| formula | case | functional | calculated largest spacing between adjacent energy levels near the Fermi level [eV] | calculated gap between the highest occupied and lowest unoccupied levels [eV] | total magnetic moment per cell [Bohr magnetons] | maximum atom-resolved spin moment [Bohr magnetons] | measured |
|---|---|---|---|---|---|---|---|
| matlockite (PbFCl) | point defect V<sub>F</sub><sup>0</sup>, 24-atom cell | HSE06@PBE | 3.106 | 0.683 | 1 | 0.070 | undoped PbFCl (P4/nmm): band gap 5.2 eV (single crystal, reflection spectroscopy) |